Simulation summary

* VO₂ (Pnma): MACE-MPA-0 (machine-learned potential) (remark: doubtful: it relaxed to a cell whose proportions differ from the given one's by over 8%) volume 16.6 Å³ per atom [measured: VO2 (P21/c): volume 9.79 Å³/atom (diffraction)]
* Sr₂ZrTiO₆ (Pmm2): SevenNet-l3i5 (machine-learned potential) volume 13.8 Å³ per atom
* HgSnCO (R3m): SevenNet-0 (machine-learned potential) volume 17.0 Å³ per atom
* Ta₂NbC₃ (Immm): PBE volume 11.2 Å³ per atom